Calculated properties

crystal & space group & case & functional & result & experiment \\
\hline
cubic BaZrO$_3$ & Pm$\bar{3}$m & - & TPSS & volume per atom 15 Å³/atom & volume = 14.73 Å³/atom (diffraction) \\
2H-AgGaO2 & P63/mmc & -2.4% biaxial strain in the (0001) plane & DFT (PBE) & volume per atom 12 Å³/atom & unstrained AgGaO2 (Pna21): volume = 13.59 Å³/atom (293 K, diffraction) \\
Nb$_3$WNi$_4$Si$_4$ & Pm & - & DFT-LDA & volume per atom 13 Å³/atom & - \\
Co$_2$PtCu$_4$ & R3m & (0001)-plane biaxial strain: -1.2% & EAM (force field) & volume per atom 12 Å³/atom & - \\
MoSTe & R3m & (0001)-plane biaxial strain: +2.4% & r2SCAN+rVV10 & volume per atom 22 Å³/atom & - \\
HgBiO$_2$ & P6$_3$/mmc & - & DFT (PBE) & density ρ 9.050 g/cm³; average nearest-neighbor distance ⟨d$_{NN}$⟩ 2.322 Å; a 3.665 Å; lattice constant c 13.93 Å; mean bond length between the Hg site and its 2 nearest neighbours 2.286 Å & - \\
HfTiFe2H2 & Amm2 & - & MACE-MPA-0 (machine-learned potential) & formation energy -0.3 eV/atom & - \\
ordered PbS$_{0.5}$Se$_{0.5}$ & P4/mmm & - & DFT (PBE) & density ρ 7.656 g/cm³; average nearest-neighbor distance ⟨d$_{NN}$⟩ 3.053 Å; a 4.320 Å; lattice constant c 6.105 Å; minimum Pb–neighbor distance d$_{min}$ 3.053 Å & - \\